How well do first-principles methods describe BaPbO3 (C2/m)?

Volume: measured: 15.47 Å³/atom (diffraction) | calculated: MACE-MPA-0+D3(BJ) (machine-learned potential) 17.89 Å³/atom; GGA-PBEsol 17.56 Å³/atom; r²SCAN+rVV10 17.45 Å³/atom; r²SCAN 17.73 Å³/atom